DFT results

TiCu in P-6m2, no. 187, pressure: 4.5 GPa / r²SCAN / calculated band gap: 0.00 eV
Pb2BiTaO6 in Amm2, no. 38 / HSE06@PBE / calculated band gap: 2.37 eV
MoSSe in P-6m2, no. 187, under +5.4% shear between [1-100] and [11-20] / PBE+D3(BJ) / calculated band gap: 0.68 eV [experimental value: MoSSe (P3m1): optical gap = 1.68 eV (film, 1 layer, photoluminescence)]
B2 AlRu / rev-vdW-DF2 / calculated band gap: 0.00 eV [experimental value: band gap = 0 eV (metallic, no gap)]
alpha-PbSnF4 in P4/nmm, no. 129 / r²SCAN+rVV10 / calculated band gap: 3.58 eV [experimental value: PbSnF4 (fluorite, Fm-3m): band gap = 3.5 eV (quenched to room temperature)]
CaTiO3 in Pm-3m / r²SCAN / calculated band gap: 2.29 eV [experimental value: CaTiO3 (Pnma): band gap = 3.5 eV (approximate value)]
Y2PtZn in P4/mmm, no. 123, -0.5% biaxial strain parallel to (001) / GGA-PBEsol / calculated band gap: 0.00 eV
In2Al3P2As3 in Imm2, on the lattice of Ga2Al3P2As3 / revTPSS / calculated band gap: 1.25 eV